Simulation summary

| Formula | Space group | System | measured | Method | Remark | Result |
|---|---|---|---|---|---|---|
| Al3AsSb2 | P3m1, no. 156 | -3% uniaxial strain parallel to [0001] | - | HSE06@PBE | - | computed direct band gap 0.984 eV |
| C2SiZr | P3m1, no. 156 | - | - | r²SCAN | - | formation energy per atom -0.14 eV atom⁻¹ |
| layered CoLiO2 | - | at p = 6 GPa | CoLiO2 (R-3m) at ambient pressure: thermal conductivity = 4 W/(m K) (polycrystal, 280 K, steady-state) | GGA-PBEsol | - | lowest optical phonon frequency at Γ (imaginary shown as negative) 276.7 cm-1; Tr(κ_L)/3 at room temperature 37.89 W/mK; 300 K lattice thermal conductivity (LTC) transverse to the c axis 51.42 W/mK; c-axis lattice thermal conductivity at room temperature 10.83 W/mK; mean phonon thermal conductivity κ_ph at room temperature, excluding phonon-isotope scattering 38.68 W/mK |
| TaW2Mo | F-43m | - | - | GGA-PBEsol | - | a 6.346 Å; density 16.75 g cm⁻³; mean nearest-neighbour distance 2.748 Å |
| CSiW2 | P-6m2, no. 187 | - | - | GGA-PBEsol | - | incompressibility 301 GPa |
| 3C-CSi | - | - | formation enthalpy = -65.3 kJ/mol, or -0.338 eV/atom (β, cubic, 298 K) | PET-OMAD-S (machine-learned potential) | - | formation energy per atom -0.27 eV atom⁻¹ |
| O3-NaO2Rh | - | - | - | GGA-PBEsol | doubtful | harmonic mean of the directional hole effective masses 4.139 m_e |
| chalcopyrite-type LiN2P | - | at p = 10 GPa | - | GGA-PBEsol | - | change in cell volume -6.123 % |